Computed values

ordered GaAs0.75Sb0.25 [Pmm2, #25], Sn_As (site 1 of 2), 1 in 12
functional: DFT-PBEsol
remark: doubtful
substitution energy: 1.07 eV

strontium orthostannate (Sr2SnO4) [Cmce, #64], P_Sn, 25% P
functional: DFT-HSE06
theoretical largest Eg near the Fermi energy: 3.791 eV
theoretical occupied-unoccupied gap: 0.000 eV
measured: undoped Sr2SnO4 (Cmce): optical gap 4.6 eV (roughly, at an unstated temperature, by optical absorption)

PtAg3 [C2/m, #12]
functional: EAM (force field)
bulk modulus: 139 GPa

YIrAl4Si2 [P4/mmm, #123], Pd_Ir, 1 in 4
functional: SevenNet-l3i5 (machine-learned potential)
substitution energy: 0.77 eV

Cu4ZnCdGe2S4Te4 [P1, #1]
functional: MACE-MPA-0 (machine-learned potential)
Debye temperature ΘD from the average sound velocity: 219.3 K

SrCu4As2 [P42/mnm], neutral Sr vacancy, 28-atom cell, from the pure elements
functional: PET-OMat-S (machine-learned potential)
formation enthalpy: 3.19 eV

YRh2B2C [Fmmm, #69]
functional: DFT-PBEsol
volume: 12.0 Å³/atom

Zr6FeGa2 [P-62m, #189]
functional: DFT-PBEsol
heat of formation: -0.41 eV atom⁻¹

Fe6B2Si [Immm, #71], Co_Fe (10-fold site), 1 in 24
functional: DFT-r2SCAN
density of states within about 0.4 eV of the Fermi energy: 0.595 states/eV per atom
near-EF spin polarization: -37.16 %
total spin moment per cell: 53.02 Bohr magnetons
largest atomic spin magnetic moment: 2.633 Bohr magnetons

LaYSbBi [R3m, #160], Zr_La, 25% Zr
functional: DFT-HSE06
density of states within about 0.4 eV of the Fermi energy: 0.222 states/eV per atom

TaPdZn2 [P4/mmm], (110) surface, 8.1 Å film
functional: optB86b-vdW
WF: 4.67 eV

Zr3NbC2N2 [R-3m, #166]
functional: DFT-PBEsol
heat of formation: -1.39 eV atom⁻¹